Calculated properties

Within MACE-MPA-0+D3(BJ) (machine-learned potential), LaSc2RuO6 (lanthanum scandium ruthenium oxide) in R3 is found to have an elastic modulus C44 of 46.13 GPa. Mg2LiIr3In2 intermetallic in P-4m2 was studied in MACE-MPA-0 (machine-learned potential), where its elastic modulus C44 equals 78.65 GPa. Within SevenNet-l3i5 (machine-learned potential), Zr6BiSb (zirconium bismuth antimonide) in P-6m2 is found to have an elastic modulus C44 of 11.27 GPa. Within SevenNet-l3i5 (machine-learned potential), Ge3 Ni4 Si3 in P-6m2 is found to have an elastic modulus C44 of 45.70 GPa. Sr2RuSnO6 (strontium ruthenium tin oxide) in P4/mmm was studied in SevenNet-0 (machine-learned potential), where its elastic modulus C44 equals 61.59 GPa. Within revPBE, PbCdTe2 (lead cadmium telluride) in R-3m is found to have an elastic modulus C44 of 21.13 GPa, a νH of 0.304, a longitudinal wave speed cL in a polycrystal of 2.950 km s⁻¹, a shear sound speed (polycrystalline) of 1.565 km s⁻¹ and a Debye temperature from elastic constants of 162.2 K. Li4In2GaSb (lithium indium gallium antimonide) in R-3m was studied in MACE-MPA-0 (machine-learned potential), where its elastic modulus C44 equals 9.90 GPa. Experiment gives CdO (Fm-3m) a Debye temperature of 450 K. Within MACE-MPA-0 (machine-learned potential), wurtzite CdO in P63mc is found to have an elastic modulus C44 of 19.28 GPa, a νH of 0.406, a longitudinal wave speed cL in a polycrystal of 4.299 km s⁻¹, a shear sound speed (polycrystalline) of 1.710 km s⁻¹ and a Debye temperature from elastic constants of 224.1 K. Within PET-MAD-S 1.6+D3(BJ) (machine-learned potential), Rb4TiPtH12 (rubidium titanium platinum hydride) in P-3m1 is found to have an elastic modulus C44 of 14.68 GPa, a νH of 0.178, a longitudinal wave speed cL in a polycrystal of 3.207 km s⁻¹, a shear sound speed (polycrystalline) of 2.007 km s⁻¹ and a Debye temperature from elastic constants of 265.4 K. C1 N1 Zr3 in R3c was studied in PET-OMAD-S (machine-learned potential), where its elastic modulus C44 equals 91.26 GPa. CdGa2S4 in Fd-3m was studied in DFT-LDA, where its elastic modulus C44 equals 50.85 GPa and its νH equals 0.351. Within SevenNet-l3i5 (machine-learned potential), Cs1 F2 I1 Pb1 in P4/mmm is found to have an elastic modulus C44 of 5.14 GPa and a νH of 0.304. Within MACE-MPA-0 (machine-learned potential), Pd3Ni3Mn2N2 in P4mm is found to have an elastic modulus C44 of 39.62 GPa. LaBiS3 (lanthanum bismuth sulfide) in P3m1 was studied in PET-OMat-S (machine-learned potential), where its elastic modulus C44 equals 23.14 GPa. Measurements on CoAl (Pm-3m) find a Debye temperature of 630 K (calorimetric, adiabatic low-temperature calorimetry). Within r²SCAN+rVV10, B2 cobalt aluminide is found to have an elastic modulus C44 of 165.9 GPa, a νH of 0.225, a longitudinal wave speed cL in a polycrystal of 7.755 km s⁻¹, a shear sound speed (polycrystalline) of 4.620 km s⁻¹ and a Debye temperature from elastic constants of 681.0 K. ZrNbCN in P4/mmm was studied in MACE-MPA-0 (machine-learned potential), where its elastic modulus C44 equals 105.0 GPa, its νH equals 0.286, its longitudinal wave speed cL in a polycrystal equals 8.052 km s⁻¹, its shear sound speed (polycrystalline) equals 4.405 km s⁻¹ and its Debye temperature from elastic constants equals 643.0 K.